{"compound": "NiO (nickelous oxide)", "space_group": "R-3m, no. 166", "system": "neutral interstitial Li, 28-atom simulation cell", "method": "GGA-PBEsol", "max. displacement of host atoms [Å]": 0.280}
{"compound": "ZnSiO3 (zinc metasilicate)", "space_group": "C2/m, no. 12", "system": "(100) surface plane, 11.8 Å thick film", "method": "GGA-PBEsol", "EA [eV]": 4.9}
{"compound": "MgZnSnGeO6", "space_group": "R3, no. 146", "method": "GGA-PBE", "remark": "doubtful: it includes the strain energy of another functional's geometry", "heat of formation [eV per atom]": -1.8}
{"compound": "GaP (gallium monophosphide)", "system": "(110) slab, ~10 Å thick, outermost P replaced by As", "method": "HSE06@PBE", "E_vac − E_VBM [eV]": 5.4}
{"compound": "NbMo2", "space_group": "P-3m1, no. 164", "system": "(0001) surface plane, 14.0 Å thick film", "method": "rVV10", "electron work function [eV]": 4.2}
{"compound": "alpha-tellurium(IV) oxide", "system": "(001) surface plane, 7.4 Å thick film", "method": "GGA-PBEsol", "average nearest-neighbour interatomic distance [Å]": 1.899, "film thickness measured between the outermost atomic centers [Å]": 5.758, "minimum distance between any two atoms [Å]": 1.897}
{"compound": "Ga5As4Sb", "space_group": "Cm", "system": "neutral F interstitial, 30-atom cell", "method": "WC", "calculated energy of the lowest unoccupied state relative to the highest occupied state [eV]": 0.000}
{"compound": "anti-ThCr2Si2-type La2BiO2", "system": "(100) surface plane, 4.1 Å thick film", "method": "GGA-PBE", "surface energy [J/m^2]": 0.7}
{"compound": "LiZnN (lithium zinc nitride)", "system": "(110) slab, ~10 Å thick, outermost Li replaced by In", "method": "rSCAN", "EA [eV]": 3.3}
{"compound": "CdBe4S3Se2", "space_group": "Cm", "system": "neutral Be vacancy (site 2 of 4), 30-atom cell", "method": "SCAN", "remark": "doubtful: the moment doesn't fit the electron count, so bands are partly filled on this k-mesh", "total magnetic moment per cell [μ_B]": 1.755, "largest single-site spin moment (m_max) [μ_B]": 0.309}
{"compound": "beta-cristobalite SiO2", "space_group": "I-42d", "system": "F substituting for O, 1 in 16", "method": "HSE06@PBE", "calculated widest band gap in the vicinity of the Fermi level [eV]": 5.695, "calculated energy of the lowest unoccupied state relative to the highest occupied state [eV]": 0.895, "total magnetic moment per cell [μ_B]": 1, "largest single-site spin moment (m_max) [μ_B]": 0.160, "experiment": "SiO2 (P3221): optical gap 8.5 eV (the onset of absorption, not the exciton's peak, at 80 K, by optical absorption, on a single crystal)"}
{"compound": "Sr3P4", "space_group": "Cc", "system": "Se substituting for P (8-fold site), 1 in 16", "method": "GGA-PBEsol", "remark": "doubtful", "total magnetic moment per cell [μ_B]": 0.330, "largest single-site spin moment (m_max) [μ_B]": 0.040}
{"compound": "Sb2O2BrI", "space_group": "P4mm", "method": "RPBE+D3", "calculated minimum direct band gap [eV]": 1.556}
{"compound": "Sb2Se2Te", "space_group": "R-3m, no. 166", "method": "HSE", "calculated minimum direct band gap [eV]": 0.687}
{"compound": "Ta2O5 (ditantalum pentoxide)", "space_group": "Cmmm, no. 65", "system": "(010) surface plane, 13.1 Å thick film", "method": "optB88-vdW", "EA [eV]": 4.9, "experiment": "Ta2O5 (phase not stated): electron affinity 3.3 eV"}
{"compound": "PdNiSi", "space_group": "Cm, no. 8", "system": "Cu incorporated on the Si sublattice (next to 4 Ni and 5 Pd), substitution level 1/9", "method": "GGA-PBEsol", "substitution energy E_sub [eV]": 2.4}
{"compound": "CdS (cadmium monosulfide)", "system": "(110) slab, around 15 Å in thickness", "method": "HSE06@PBE", "EA [eV]": 4.4}
{"compound": "Ta2WNb2MoC3N3", "space_group": "Cm, no. 8", "method": "GGA-PBEsol", "density of states within about 0.4 eV of the Fermi energy [states/eV per atom]": 0.297, "mixing enthalpy with respect to P31m Ta2WNb3C3N3 and P31m Ta2WMo3C3N3 [meV per atom]": -15.83}
{"compound": "L12 TiNi3", "space_group": "Pm-3m, no. 221", "method": "GGA-PBE", "Hill shear modulus [GPa]": 93.06, "polycrystalline Young's modulus (Hill) [GPa]": 240.0, "ω_max(Γ) of the simulation cell [1/cm]": 264.8, "ħω_p (directional average) [eV]": 2.495, "⟨ρλ⟩ (orientational average) [10⁻¹⁶ Ω m²]": 32.55, "alloy formation energy referenced to the Fm-3m phases of titanium and nickel [meV per atom]": -485.4}
{"compound": "β-gallium mononitride", "system": "(110) surface plane, 9.5 Å thick film", "method": "GGA-PBEsol", "surface energy [J/m^2]": 1.9}
{"compound": "LiRuGa2", "space_group": "Fm-3m, no. 225", "method": "GGA-PBE", "a [Å]": 6.070, "experiment": "a = 6.077 Å (diffraction)"}
{"compound": "GaAlAsP", "space_group": "I2_12_12_1, no. 24", "method": "r²SCAN", "theoretical density [g/cc]": 3.898, "average nearest-neighbour interatomic distance [Å]": 2.392, "a [Å]": 5.571, "lattice constant b [Å]": 5.571, "unit cell dimension c [Å]": 11.12, "avg. distance from As to its 4 NNs [Å]": 2.449}
{"compound": "NiAl (nickel monoaluminide)", "space_group": "R-3m, no. 166", "system": "neutral Al vacancy, 32-site supercell, μ_Ni at the Ni-rich limit", "method": "GGA-PBE", "formation enthalpy [eV]": 1.1}
{"compound": "diamond-cubic germanium", "method": "GGA-PBE", "density of states within about 0.4 eV of the Fermi energy [states/eV per atom]": 0.042}